Calculated properties

Compound  Symmetry  Case  Functional  Remark  Volume [Å³/atom]  expt.
BaSrZn₂  R3m  -  r²SCAN  -  37.1  -
Ti₂Fe₃Al  P4/mmm  +3% strain applied along the [001] axis  PET-OMat-S (machine-learned potential)  -  12.7  -
In₂Al₃N₅  C2/m  ε_biax = -1% in the (001) plane  r²SCAN  -  10.0  -
SnSi₅  P3m1  -  r²SCAN  -  22.3  -
LaSbO₄ (lanthanum orthoantimonate)  I4₁/a  -  HSE06  -  14.3  -
CoFe₂Si  Fm3̄m  -  PBEsol  -  10.5  -
FeCoNi₃  R3m  at 4 gigapascals  MEAM (force field)  -  11.0  -
cubic scandium dodecaboride  -  -  PBEsol+D3(BJ)-ATM  -  7.6  volume = 7.80 Å³/atom (diffraction)
NbMo  Pm3̄m  -  PET-OMAD-S (machine-learned potential)  -  16.3  -
In2Te3  Cmc21  -0.5% biaxial strain in the (001) plane  PET-MAD-S 1.6+D3(BJ) (machine-learned potential)  -  33.3  unstrained In2Te3 (F-43m): volume = 35.18 Å³/atom (diffraction)
ScPd₈  I4/mmm  -  PBEsol  -  14.9  -
ZrTiCu  Cmmm  -  optB88-vdW  -  17.3  -
PbWF₆  R3̄  -  PBEsol  -  17.6  -
NaLi₂LaBi₂  P3̄m1  -  r²SCAN  -  26.1  -
MgPt₄Zn₃  I4/mmm  ε_biax = -1.2% in the (100) plane  PBEsol  -  14.1  -
Co2NiPd2Al5  P-1  -  r²SCAN  -  12.6  -
Ni₃Cu₃Ga₂  Pmmm  -  BEEF-vdW  -  12.2  -
W₃S₂Se₄  P3m1  +0.5% strain applied along the [112̄0] axis  r²SCAN+D3(BJ)  -  20.3  -
Ga2Al2NAs3  P-4m2  -  TM  -  19.4  -
6R-tantalum diselenide  R3m  -  r²SCAN+D3(BJ)  -  21.9  TaSe2 (P63/mmc): volume = 21.58 Å³/atom (diffraction)
CoPt₃Ni₄  Imm2  ε_biax = -1% in the (100) plane  EAM (force field)  -  12.0  -
Ta₂Mo₅  C2/m  -  r²SCAN  -  16.2  -
CoPdCu  Imm2  -  MACE-MPA-0 (machine-learned potential)  -  13.0  -
Ti₄CoCu  P4/mmm  -  PBEsol  -  14.3  -
Mn2V2O7  C2/c  -  r²SCAN  -  13.6  Mn2V2O7 (C2/m): volume = 12.85 Å³/atom (diffraction)
Nb₂Ta₅  R3̄m  -  optPBE-vdW  -  18.3  -
Ba₂GaO₄  I4/mmm  -  r²SCAN  -  15.3  -
CuCN₂ (copper carbodiimide)  R3̄m  -3% strain applied along the [0001] axis  PBEsol  -  9.8  unstrained CuCN2 (Cmcm): volume = 10.86 Å³/atom (diffraction)
Te (tellurium)  R3̄  -  PBEsol  doubtful: it relaxed to a cell whose proportions differ from the given one's by over 8%  33.0  Te (P3121): volume = 34.00 Å³/atom (diffraction)
C₁₄H₂₄Sn₂  C2/m  -  PET-OMAD-S+D3(BJ) (machine-learned potential)  -  10.1  -
KMg₄Bi₃  P4/mmm  -  PET-OMat-S (machine-learned potential)  -  33.0  -
K₅AuCl₄  C2/m  -  r²SCAN  -  32.2  -